compound & space group & theory & formation energy [eV/atom] & expt. \\
\hline
Mg3Sc2Te6 & Cm & r2SCAN+rVV10 & -1.1 & - \\
Y2NiSiO6 & I-42d & r2SCAN+U & -3.1 & - \\
In$_{5}$BiSe & P6/mmm & r2SCAN+rVV10 & 0.0 & - \\
W3Sn2 & Pmma & DFT-r2SCAN & 0.1 & - \\
BaIn$_{2}$Pb$_{2}$Sb$_{2}$ & R-3m & DFT-r2SCAN & -0.4 & - \\
NiIn$_{3}$O$_{6}$ & R-3 & r2SCAN+U & -1.7 & - \\
Co5Rh4Be3 & P4/mmm & DFT-r2SCAN & -0.3 & - \\
Fe$_{4}$In$_{2}$O$_{9}$ & P-3c1 & DFT-r2SCAN & -1.7 & - \\
Li2C2O4·8H2O & P-1 & r2SCAN+rVV10 & -1.2 & - \\
Cu$_{2}$MoO$_{3}$ & Pm & DFT-r2SCAN & -1.3 & - \\
Ca$_{3}$N$_{2}$ & C2/m & DFT-r2SCAN & -0.9 & Ca3N2 (Ia-3): formation enthalpy -431 kJ/mol (298 K, Barin thermochemical tables) \\
Mg$_{2}$WSe$_{4}$ & P2$_{1}$/m & r2SCAN+rVV10 & -1.0 & - \\
CsZnSb & P6$_{3}$/mmc & r2SCAN+rVV10 & -0.5 & - \\
V$_{7}$Tc$_{7}$Ni$_{3}$Al$_{4}$B$_{14}$ & Amm2 & DFT-r2SCAN & -0.7 & - \\
Sr3MnAsF5 & P4/nmm & r2SCAN+U & -3.4 & - \\
HfSnWSe$_{6}$ & P-31m & r2SCAN+rVV10 & -0.7 & - \\
GeC & R-3m & r2SCAN+rVV10 & 0.5 & - \\
La$_{2}$AlSe$_{5}$ & Cm & r2SCAN+rVV10 & -1.8 & - \\
VCrAl & P-3m1 & DFT-r2SCAN & -0.2 & - \\
Cu$_{2}$ZnO$_{3}$ & I-4m2 & r2SCAN+U & -1.1 & - \\
MnCoIr$_{2}$ & Pmma & DFT-r2SCAN & -0.1 & - \\
BiCu$_{2}$O$_{3}$ & I4/mmm & r2SCAN+rVV10 & -0.9 & - \\
BaMnFe$_{4}$O$_{8}$ & P-31m & r2SCAN+U & -2.0 & - \\
TeS2 & P-3m1 & r2SCAN+rVV10 & 0.1 & - \\